First-principles data

| Formula | Space group | System | experiment | Functional | Remark | Result |
|---|---|---|---|---|---|---|
| Ce2TeI2 | - | sheet | - | revPBE | - | calculated bandgap 0.00 eV |
| NiAs-type MoN | P63/mmc, no. 194 | +1.5% biaxial strain parallel to (10-10) | - | SevenNet-l3i5 (machine-learned potential) | - | E_strained − E_unstrained 8.389 meV per atom; average in-plane stress (tensile positive) 8.748 GPa |
| HfMoN2 | P-3m1 | -0.8% biaxial strain in the (11-20) plane | - | PBE | - | density of states N(E) averaged over approximately E_F ± 0.2 eV 0.293 states/eV per atom; mean carrier speed at the Fermi energy 3.714 10⁵ m/s; E_strained − E_unstrained 2.823 meV per atom; average in-plane stress (tensile positive) -5.214 GPa |
| Fe3RhCo2 | Pmma | - | - | MACE-MPA-0 (machine-learned potential) | - | Hill shear modulus 92.18 GPa; E_Hill 240.8 GPa |
| indium gallium oxide InGaO3 | R-3, no. 148 | uniaxially strained by +0.5% along [1-100] | - | PBEsol | - | E_strained − E_unstrained 0.165 meV per atom; uniaxial stress (tension positive) 1.014 GPa |
| Au6SbAsO8 | P23, no. 195 | lattice parameters set to Ag6SbAsO8 values | - | r2SCAN | - | mean NN distance 2.046 Å; Au-site bond length averaged over the 4 nearest neighbours 2.347 Å |
| Ba2SnTiO6 | P4mm | - | - | PBE | - | volume 14.1 A^3/atom |
| tin sulfide SnS2 | I4/m, no. 87 | uniaxially strained by +0.75% along [001] | unstrained SnS2 (P-3m1): smallest direct gap = 2.88 eV (optical measurement) | LDA | doubtful: the gap is so narrow that the bands may be crossed or inverted | calculated direct band gap 0.124 eV |